Calculated properties

We ran SevenNet-0 (machine-learned potential) on zinc sulphide [No. 156] and found that its volume is 20 Å³/atom. When ZnS (16-layer polytype, P63mc) is measured, the volume is 19.78 Å³/atom (diffraction).